Computed values

compound & space group & system & functional & remark & result & lab value \\
\hline
hexagonal WO$_{3}$ & P6/mmm & - & DFT-PBEsol & - & shear modulus (VRH average) 116.3 GPa; E$_{Hill}$ 288.6 GPa; ΔE (vs. P4/ncc phase) 18.52 meV atom⁻¹; Poisson's ratio ν$_{H}$ in the Hill approximation 0.241; longitudinal acoustic velocity (polycrystalline average) 7.306 km/s & - \\
CuNi$_{3}$ & Cmmm & - & DFT-PBEsol & - & density of states N(E) averaged over approximately E$_{F}$ ± 0.2 eV 1.337 states/eV per atom; mean Fermi velocity ⟨v$_{F}$⟩ 2.269 10⁵ m/s; spin polarization near the Fermi level -63.88 %; maximum local spin moment 0.478 μB & - \\
Ge$_{3}$SiO$_{8}$ & Immm & -3.6% uniaxial deformation along [100] & DFT-PBE & - & m$_{h}$* (harmonic average over directions) 1.392 m_e; E$_{strain}$ 17.88 meV atom⁻¹; axial stress under uniaxial loading (tensile positive) -17.49 GPa & - \\
RuHfPb$_{2}$O$_{6}$ & I4mm & - & DFT-PBEsol & - & density of states N(E) averaged over approximately E$_{F}$ ± 0.2 eV 0.304 states/eV per atom; spin polarization near the Fermi level -79.71 % & - \\
TlCl & Fm$\bar{3}$m & shear strain of +1.5% between the [110] and [001] directions & HSE06@PBE & - & computed bandgap energy 3.2 eV & unstrained TlCl (Pm-3m): band gap = 3.22 eV (indirect) \\
RuSnLaKO$_{6}$ & F$\bar{4}$3m & - & DFT-PBEsol & - & density of states N(E) averaged over approximately E$_{F}$ ± 0.2 eV 0.412 states/eV per atom; spin polarization near the Fermi level -91.44 %; maximum local spin moment 1.340 μB & - \\
MoP & P$\bar{6}$m2 & under biaxial strain of -2.25% in the (0001) plane & rSCAN & - & V/N 14 Å3/atom & unstrained MoP (P-6m2): volume = 14.35 Å³/atom (diffraction) \\
InBP$_{2}$ & P$\bar{3}$m1 & - & DFT-r2SCAN & - & crystallographic density D$_{x}$ 4.514 g/cm³; ⟨d$_{NN}$⟩ 2.364 Å; unit-cell edge length a 3.173 Å; length of lattice vector c 15.83 Å; average of the 6 shortest interatomic distances from the In site 3.073 Å & - \\
TiWSSe$_{3}$ & P3m1 & - & r2SCAN+D3(BJ) & - & V/N 21 Å3/atom & - \\
LiF & Fm$\bar{3}$m & - & MACE-MPA-0 (machine-learned potential) & - & V/N 9 Å3/atom & volume = 8.17 Å³/atom (diffraction) \\
TiHfSrBaO$_{6}$ & F$\bar{4}$3m & - & DFT-HSE06 & - & computed bandgap energy 4.0 eV & - \\
AlGa5Se6 & - & sheet, +1.5% biaxial strain in its plane & HSE06@PBE & doubtful & valence band maximum below the vacuum level 6.2 eV & - \\